Task: estimate the DFT (r2SCAN) result for L10 CuNi (+3% uniaxial deformation along [100]).
Answer: lowest optical phonon at the zone centre (negative if imaginary) 203.8 cm⁻¹

Task: estimate the DFT (PBE) result for orthorhombic GaVO4 (gallium vanadate) (Pmc2_1) (-2% (001) biaxial strain).
Answer: energy relative to the unstrained cell 6.373 meV/atom and mean in-plane stress, positive in tension -4.269 GPa

Q: What does PET-OMAD-S (machine-learned potential) give for tetragonal NaZn2Al2 (I4/mmm) (applied [001]–[110] shear of +1.2%)?
A: The energy relative to the unstrained cell is 0.233 meV/atom and the shear stress is 0.327 GPa.

Q: What does DFT (PBEsol) give for alpha-cristobalite silica?
A: The energy relative to the P6222 structure is -9.62 meV/atom.

Task: estimate the MS2 result for cubic In6PtGe2O9 (Fm-3m) (+1.5% (001) biaxial strain).
Answer: theoretical band gap 1.37 eV

Q: What does DFT (PBE) give for rhombohedral Hf5Al2C3 (R-3m) (8 GPa)?
A: The theoretical band gap is 0.00 eV.

Task: estimate the GFN1-xTB (tight binding) result for orthorhombic Ga2PAs (Pmn2_1) (+2.4% uniaxial deformation along [010]).
Answer: energy relative to the unstrained cell 3.466 meV/atom and uniaxial stress, positive in tension 1.986 GPa

Q: What does revPBE give for an isolated sheet of TiSnS2Se2?
A: The work function is 5.82 eV.

Q: What does PBEsol+D3(BJ) give for monoclinic CdZnCl4 (C2/m)?
A: The volume is 21.4 Å³/atom.

Q: What does DFT (r2SCAN) give for triclinic LiGaMo2O8 (P-1) (-3.6% (010) biaxial strain)?
A: The lattice constant a is 6.478 Å, the density is 4.413 g/cm³, the mean distance to the nearest neighbour is 1.798 Å, the shortest distance from Li to its first shell of neighbours is 1.916 Å and the longest distance from Li to its first shell of neighbours is 2.230 Å.
Experimentally, LiGaMo2O8 (P-1) has a = 6.723, b = 7.098, c = 7.258 Å (single crystal, 293 K, single-crystal diffraction, on the paper's own axes). Experimentally, unstrained LiGaMo2O8 (phase not stated) has a density of 4.13 g/cm³ (single crystal).

Task: estimate the DFT-LDA result for defect chalcopyrite zinc gallium selenide.
Answer: volume 22.8 Å³/atom

Task: estimate the DFT (PBEsol) result for rhombohedral YInN2 (R-3m) (same cell size and shape as ScInN2) (remark: without LO-TO splitting).
Answer: highest zone-center phonon frequency 636 cm-1